DFT results

DFT (PBE) predicts that a Ge3Si3C2(11-20) slab (P3m1) (6.7 Å slab) has an electronic density of states near the Fermi level (within about 0.2 eV) of 0.231 states/eV per atom.
DFT (PBEsol) gives a GaP(110) slab (11.7 Å slab) a CBM depth below vacuum of 4.28 eV. In experiments on the (110) surface of GaP (F-43m), the electron affinity is 3.74 eV ((110) face, photoemission ionisation energy less the band gap).
MACE-MPA-0 (machine-learned potential) gives CuCo5 (Cm) an incompressibility of 179 GPa.
HSE06@PBE predicts that Ge4SSe7 (C2) has a computed largest energy gap near the Fermi level of 2.590 eV and a computed E_LUMO − E_HOMO of 2.590 eV.
DFT (PBE) predicts that a B3 ZnO(110) slab (9.8 Å slab) has a computed direct gap E_g,dir of 1.169 eV. In experiments on bulk ZnO (zinc blende, F-43m), the band gap is 3.27 eV.
EAM (force field) gives NiAlCu12Ti2 (Fmm2) a mean atomic volume of 13.0 Å³/atom.
TPSS gives a ZnGaInO4(11-20) slab (R3m) (6.6 Å slab) a CBM depth below vacuum of 4.54 eV.
DFT (PBEsol) predicts that S_Se in Pb2Ca6NSe (Fm-3m) (substitution level 1/4) has an a of 10.23 Å, an average distance from the dopant site to its 6 nearest neighbors of 2.706 Å and a change in cell volume per atom of -1.027 %.
DFT (PBE) gives neutral H_i in Ge3N4 (I-43d) (periodic cell with 28 atoms) a maximum atomic displacement in the host lattice of 0.118 Å.
r2SCAN+rVV10 predicts that a neutral O vacancy (next to 1 Al) in Bi2CoAlO6 (Pmm2) (30-atom cell, from the pure elements) (remark: not the ground state; doubtful: it includes the strain energy of another functional's geometry) has an energy of formation of 3.75 eV.
DFT (PBE) predicts that a neutral Ga-on-Sb antisite in zinc-blende GaSb (F-43m) (32-atom cell, Ga-rich) has an energy of formation of 0.80 eV.
PET-MAD-S 1.6+D3(BJ) (machine-learned potential) gives MoSeTe (Pmn2_1) a lowest optical-branch frequency at the BZ center (negative for an imaginary mode) of 12.39 cm⁻¹.
MEAM (force field) predicts that Ni4Pt3 (C2/m) has a lowest optical-branch frequency at the BZ center (negative for an imaginary mode) of 95.41 cm⁻¹.
DFT (PBEsol) predicts that neutral Cu_i in γ-In2Se3 (periodic cell with 30 atoms) has a maximum atomic displacement in the host lattice of 0.673 Å.
DFT (PBEsol) predicts that the (11-20) surface of Ge2SiC (P3m1) (7.0 Å film) has a mean nearest-neighbour distance of 2.080 Å, a film thickness t from the outermost nuclear positions of 7.029 Å and a separation of the closest pair of atoms of 1.769 Å.
DFT (PBE) predicts that the (11-20) surface of PtSeTe (P3m1) (9.8 Å film) (remark: doubtful: it includes the strain energy of another functional's geometry) has a surface energy γ of 0.83 J/m2.